First-principles data

LDA run on WMoS2Te2 [Pm] (remark: doubtful: it includes the strain energy of another functional's geometry) finished: formation energy = -0.6 eV per atom
rVV10 run on CdSiSeTe2 [R3m], (0001)-plane biaxial strain: -1.2% finished: V/N = 27 Å3/atom
PBE run on Pt3Te2, two-dimensional crystal, biaxially strained in plane by +1% finished: E_strained − E_unstrained = 3.482 meV atom⁻¹, average in-plane stress (tensile positive) = 1.949 N/m
rVV10 run on GeSb2S4 [R3m], pressure: 6 GPa (remark: without LO-TO splitting) finished: highest phonon wavenumber at q = 0 (without LO–TO splitting) = 305 cm⁻¹
r²SCAN run on InAl2N3 [Cmc2_1], (001)-plane biaxial strain: -2% finished: reciprocal of the direction-averaged inverse hole effective mass = 0.759 mₑ, E_strained − E_unstrained = 12.96 meV atom⁻¹, avg. in-plane stress (+ = tension) = -8.751 GPa
PBEsol run on cobalt aluminide [P2_13], under biaxial strain of +4.5% in the (111) plane, other dimensions fixed finished: mean nearest-neighbor separation = 2.425 Å, minimum first-shell coordination distance d_min of Al = 2.393 Å, first-shell Al bond distance (max.) = 2.953 Å
LDA run on Al7N2P3As2 [Cm], pressure: 6 GPa finished: V/N = 16 Å3/atom
PBE0@PBE run on ordered Ge0.5Si0.5O2 [P6_3], pressure: 12 GPa finished: calculated VBM–CBM gap = 7.2 eV
PBE run on Hf2GeSiO8 [I-4m2], shear strain of +4.5% between the [110] and [001] directions finished: electron effective mass = 0.62 mₑ
MACE-MPA-0 (machine-learned potential) run on β′-AgZn [Pm-3m], +0.75% uniaxial strain along [110] finished: V/N = 16 Å3/atom [measured: unstrained AgZn (Pm-3m): volume = 15.72 Å³/atom (diffraction)]
PBE+D3(BJ) run on ScB3N4 [Imm2], on the lattice of AlB3N4 finished: electronic DOS in a window of about ±0.2 eV centered on the Fermi energy = 0.201 states/eV per atom
HSE06+D4 run on Ga3PAs2 [Imm2] finished: calculated VBM–CBM gap = 1.8 eV